Simulation summary

According to HSE06, AgLa2Y (P4/mmm) has a density of states within about 0.2 eV of the Fermi energy of 1.010 states/eV per atom, a G<sub>VRH</sub> of 14.39 GPa, a modulus of elasticity (Hill average) of 37.88 GPa, a c<sub>11</sub> of 72.10 GPa, a c<sub>12</sub> of 9.77 GPa and a c<sub>13</sub> of 23.48 GPa.
According to LDA, CsNaMoCl6 (P312) (-1.2% biaxial strain in the (0001) plane) has a magnetic moment of 0.2 μB/atom.
At the PBEsol level, Cu<sub>2</sub>Ag<sub>2</sub>Zn (I4/mmm) (using the Pd<sub>2</sub>Ag<sub>2</sub>Zn cell parameters) (remark: without LO-TO splitting) shows a highest phonon wavenumber at q = 0 (without LO–TO splitting) of 181 cm-1.
At the r2SCAN level, CsLiZnSe<sub>2</sub> (I-4m2) shows a mass per unit volume of 4.641 g cm⁻³, a mean nearest-neighbour (NN) spacing of 2.770 angstrom, a cell length a of 4.205 angstrom, a c-axis lattice parameter of 14.70 angstrom and an average of the 4 shortest interatomic distances from the Se site of 2.526 angstrom.
According to SevenNet-l3i5 (machine-learned potential), Mg2Co3Ga (R-3m) (-2% biaxial strain in the (0001) plane) (remark: without LO-TO splitting) has a highest phonon wavenumber at q = 0 (without LO–TO splitting) of 328 cm-1.
According to r²SCAN+rVV10, Co<sub>2</sub>FeAl (P4/mmm) (remark: doubtful: it includes the strain energy of another functional's geometry) has a ΔH<sub>f</sub> of -0.4 eV atom⁻¹. When Co2FeAl (alloy, Pm-3m) is measured, the formation enthalpy is -90 kJ/mol (298 K, high-temperature direct synthesis calorimetry).
According to HSE06+BSE, alpha-Ga<sub>2</sub>O<sub>3</sub> (R-3c) has an index of refraction n at a wavelength of 589 nm accounting for electron-hole attraction of 2.126. In the lab, Ga2O3 (R-3c) shows a refractive index of 2.01 (film, 269 nm, at 633 nm, spectroscopic ellipsometry).
At the vdW-DF-C09 level, RuWO<sub>4</sub> (I4<sub>1</sub>md) (remark: doubtful: it includes the strain energy of another functional's geometry) shows a ΔH<sub>f</sub> of -1.9 eV atom⁻¹.
At the HISS level, SnB<sub>2</sub>TiO<sub>6</sub> (R-3) ((11-20)-plane biaxial strain: +0.8%) shows a calculated direct gap E<sub>g</sub>,dir of 3.770 eV.
According to r2SCAN, Mg<sub>3</sub>ZnSe<sub>2</sub>Te<sub>2</sub> (Amm2) has a ΔH<sub>f</sub> of -1.1 eV atom⁻¹.
At the HISS level, Mg<sub>6</sub>HfO<sub>8</sub> (Fm-3m) shows a bulk modulus of 143 GPa.
According to PBEsol+U, Mg2CdZnO4 (P-4m2) has a one-third of the trace of the high-frequency dielectric tensor of 4.003 and a n<sub>∞</sub> (orientational average) of 2.001.
According to HSE06, Ge<sub>4</sub>RuP<sub>4</sub> (P1) ((001)-plane biaxial strain: +3%, cell clamped out of plane) has a lowest q = 0 optical phonon frequency ν<sub>opt</sub> (minus sign if imaginary) of 136.4 cm-1.
At the PET-MAD-S 1.6 (machine-learned potential) level, Cd<sub>3</sub>HgSe<sub>3</sub>Te (Cm) shows a ΔH<sub>f</sub> of -0.6 eV atom⁻¹.
At the PBEsol level, ZrWCoSi2 (F222) shows a magnetic moment of 0.2 μB/atom.
At the evGW0@PBEsol level, B4 MgSe ((10-10)-plane biaxial strain: +1.2%) shows a calculated direct gap E<sub>g</sub>,dir of 4.213 eV. As measured, unstrained MgSe (zinc blende, F-43m) has a band gap of 4.05 eV (300 K).